compound & space group & case & method & remark & average volume per atom [Å³/atom] & observed \\
\hline
rhombohedral BiFeO3 & R3c & -2% biaxial strain in the (11-20) plane & SevenNet-l3i5 (machine-learned potential) & - & 13 & unstrained BiFeO3 (R3c): volume = 12.48 Å³/atom (diffraction) \\
Ge1 Mg2 Se4 & Fd-3m, no. 227 & - & LC-ωPBE & doubtful: the cell may not be fully relaxed & 22 & - \\
tantalum iridium germanide (Ta$_2$IrGe$_2$) & P4/mbm, no. 127 & - & BEEF-vdW & - & 16 & - \\
lanthanum lutetium aluminum oxide (LaLuAl$_2$O$_6$) & P-3m1, no. 164 & - & r²SCAN & - & 12 & - \\
ordered Ta$_{0.5}$Nb$_{0.5}$ & Pmm2, no. 25 & - & HISS & - & 18 & - \\
barium scandium tantalum oxide (Ba$_2$ScTaO$_6$) & P4/mmm, no. 123 & - & r²SCAN & - & 14 & - \\
Cs1 Na2 Sb1 Se4 & I-42m, no. 121 & uniaxial [100] strain of -0.8% & HSE & - & 34 & - \\
A15 Mo$_3$Si & Pm-3n, no. 223 & - & WC & - & 14 & volume = 14.64 Å³/atom (diffraction) \\
ordered Ba$_3$Mo$_{0.5}$W$_{0.5}$O$_6$ & R-3, no. 148 & - & HSE & - & 18 & - \\
Al4 As1 B1 P4 & I-4, no. 82 & - & MACE-MPA-0 (machine-learned potential) & - & 19 & - \\
beryllium cadmium mercury selenide (BeCdHgSe$_3$) & P3m1, no. 156 & - & HSE & - & 25 & - \\
LiTiPO & Pmma & - & GGA-PBEsol & - & 14 & - \\
V$_7$Cu intermetallic & I4/mmm, no. 139 & - & r²SCAN & - & 13 & - \\
ordered In$_{0.375}$Ga$_{0.625}$Se$_{0.625}$S$_{0.375}$ & P3m1, no. 156 & P = 2 GPa & HSE06+D3 & - & 24 & - \\
FrK2Ag3Sb2 & R-3m & - & r²SCAN & - & 33 & - \\
Pb4SnSTe4 & I4/mmm & - & r²SCAN & - & 33 & - \\
palladium nickel indium antimonide (PdNi$_2$InSb) & P3m1, no. 156 & - & mBEEF & - & 16 & - \\
Cu$_4$Cd$_3$SnBi$_4$ intermetallic & P-43m, no. 215 & - & DFT-LDA & - & 22 & - \\
MnRhP & P-62m & - & r²SCAN & - & 13 & - \\
TiWPt$_2$Al$_4$ intermetallic & Pmm2, no. 25 & biaxially strained by -1% in the (001) plane & EAM (force field) & doubtful: it relaxed to a cell whose proportions differ from the given one's by over 8% & 16 & - \\
Fe$_8$CoNi intermetallic & P3m1, no. 156 & - & r²SCAN & - & 12 & - \\
Ti$_4$MoCu$_3$ intermetallic & P4/mmm, no. 123 & uniaxial [100] strain of -1.6% & EAM (force field) & - & 15 & - \\
TaNbSi3C5 & P3m1 & -2% uniaxial strain along [1-100] & r²SCAN & - & 12 & - \\
HfNi$_6$Al intermetallic & Amm2, no. 38 & - & r²SCAN & - & 12 & - \\